First-principles data

Formula  Symmetry  System  Theory  Remark  Result  experimental value
spinel trinickel tetrasulfide  -  -  DFT-r2SCAN  -  formation energy -0.48 eV per atom  formation enthalpy = -301.1 kJ/mol (298.15 K, assessed value in thermochemical tables)
laurite (ruthenium disulfide)  -  -  r²SCAN+D3  -  lattice constant a 5.608 Å  a = 5.6 Å (pyrite, 298 K, X-ray diffraction)
NbMn2  P63/mmc  -  r²SCAN0  in its own antiferromagnetic order  magnetization M 0.00 μ_B/atom  -
scheelite lithium gadolinium fluoride  -  -  HSE06+D3  of the electrons alone, at long wavelengths  real part of the refractive index 1.50; Δn 0.0346  -
chalcopyrite zinc germanium arsenide  -  -  r²SCAN+rVV10  -  bulk modulus B 73 GPa  -
platinum diarsenide  #205  -  revPBE+D3  -  bulk modulus B 159 GPa  bulk modulus = 224 GPa (cubic pyrite, powder, synchrotron X-ray diffraction in diamond anvil cell)
GdAgGe  #189  -  PBE0  -  Gd spin moment 7.10 μ_B  -
cesium tin(IV) iodide double perovskite  -  -  r²SCAN+D3  the highest of several  zone-centre longitudinal optic mode frequency 176 cm-1  -
Ba2YCu4O8  Cmmm  -  DFT-PBE  -  Cu spin moment 0.00 μ_B  -
PbCu₂O₂  #15  r2SCAN-optimized structure  LC-ωPBE  -  calculated smallest direct gap 6.56 eV  band gap = 1.7 eV (powder, optical measurement)
C15 ZrZn₂  #227  -  r²SCANh  -  atomic volume 16.6 Å3/atom  volume = 16.86 Å³/atom (diffraction)
potassium iodide  #225  -  r²SCAN+D4  -  bulk modulus B 13 GPa  bulk modulus = 11.7 GPa (NaCl structure, 298 K, adiabatic)
Na₂ZnGe₂Se₆  #140  -  r²SCAN0  -  formation energy -0.80 eV per atom  -
CdI2-type iron(II) iodide  -  -  HSEsol  -  calculated electronic band gap 2.84 eV  -
ZrGeTe₄  #36  -  r²SCAN+D3  -  formation energy -0.60 eV per atom  -
ScSI  Pmmn  -  MS2  -  lattice constant a 3.915 Å; unit-cell edge length b 5.085 Å; lattice parameter c 9.517 Å  -